DFT results

r2SCAN meta-GGA predicts that Mn7FeNO17 (space group No. 1) (element: O) has an average O 1s screening shift of 0.50 eV.
strained cells' stresses (r2SCAN+rVV10) gives Y3NTe3 (space group P21/c) a longitudinal elastic constant supplied to AMSET of 86 GPa.
r2SCAN meta-GGA gives anatase TiO2 (space group I41/amd) (temperature: 300) a κ_L along the highest-κ direction at room temperature (r2SCAN, BTE) of 11.95 W m⁻¹ K⁻¹, an average LTC at room temperature excluding isotope scattering, from r2SCAN Boltzmann transport calculations of 9.93 W m⁻¹ K⁻¹, a relative weight of four-phonon processes in the scattering of heat-conducting phonons at room temperature (r2SCAN Boltzmann transport) of 12.0 %, a phonon MFP at 50% of cumulative κ_L at room temperature from the Boltzmann transport equation with r2SCAN of 22.8 nm, a κ_lat along the a axis at room temperature from the phonon Boltzmann equation in r2SCAN of 11.95 W m⁻¹ K⁻¹ and a κ_lat,b (300 K, BTE, r2SCAN) of 11.95 W m⁻¹ K⁻¹. In experiments on TiO2 (I41/amd), the thermal conductivity is 13.9 W/(m K) (film, 345 nm, in the basal plane, 295 K, beam-offset time-domain thermoreflectance).
HSE06 hybrid DFT gives PdSiS (space group No. 198) a theoretical bandgap of 1.00 eV.
perturbation theory (r2SCAN) gives ordered Hg0.4Cd0.4Zn0.2Te (space group No. 119) an ε_inf specified in the AMSET settings of 10.0.
r2SCAN meta-GGA predicts that the W5Al3(104) surface (space group No. 123) has a work function Φ of 4.62 eV.
r2SCAN+rVV10 gives Sr2PH (space group No. 14) a compression modulus of 41 GPa.
r2SCAN+rVV10 predicts that Er4HfAs2Se2S (space group Immm) has a volume of 21.6 A^3/atom.
DFT (PBEsol) gives Zn2HfSnN4 (space group No. 7) a shear modulus of 57 GPa and a Young's modulus of 152 GPa.
r2SCAN, harmonic predicts that Sr2AlSiO6 (space group No. 225) has a frequency of the lowest-lying optic mode at the Brillouin-zone centre (r²SCAN, imaginary taken as negative) of 182 cm-1, a r2SCAN frequency of the highest-lying Γ phonon before the LO-TO correction of 784 cm-1, a softest cell-doubling zone-boundary phonon in r2SCAN (imaginary frequencies given as negative) of 143 cm-1, a largest imaginary phonon frequency (r2SCAN, given as negative, 0 if none) of 0 cm-1, a maximum phonon energy ħω_max (r²SCAN) of 784 cm-1 and a r2SCAN phonon frequency averaged over all modes of 377 cm-1.
G0W0 from r2SCAN gives ordered CuIn1.5Al0.5 (space group No. 129) a G0W0 quasiparticle lifetime of electrons 2 eV above the Fermi level of 13.4 fs, an electron IMFP at 2 eV (G0W0) of 13.6 nm, an electron IMFP at 5 eV (G0W0) of 3.5 nm, a hot-hole lifetime at 2 eV (G0W0) of 10.9 fs and a hot-hole inelastic mean free path λ_h at 2 eV from one-shot GW of 9.4 nm.
HSE06+D3 gives ordered HfSe1.5S1.5 (space group No. 6) a theoretical bandgap of 1.08 eV.
r2SCAN meta-GGA gives the LiLuMo3O8(10-10) surface (space group No. 186) a work function Φ of 4.53 eV.
r2SCAN's bands fitted to HSE06's (with spin-orbit coupling) gives Ba2HfTe4 (space group No. 55) (temperature: 900, bands: hse06, carriers: electrons, doping: 19) a HSE06+SOC band gap of the bands used of 0.83 eV.
derived from AMSET without the carriers' screening of phonons (r2SCAN's bands fitted to HSE06's, with spin-orbit coupling), and from the phonons' Boltzmann equation (r2SCAN+U) gives Ni2In2O7 (space group No. 227) (temperature: 300) a figure of merit zT at 900 K and optimal electron doping, with κ_l scaled from its 300 K value of 0.45.
r2SCAN+rVV10 gives ordered LaSe0.75S0.25 (space group No. 221) a width of the hyperbolic energy window of 0.00 eV, a C* (CIE L*C*h) of 14, a CIE L* of 58, an a* value of 11, a CIE b* of 9 and a minimum plasma energy over polarizations of 5.52 eV.